How well do first-principles methods describe C5H13ClN2O2S (P21/m)?

Volume
- calculated, r²SCAN+rVV10: 8.71 Å³/atom
- measured: 8.97 Å³/atom (100 K, diffraction)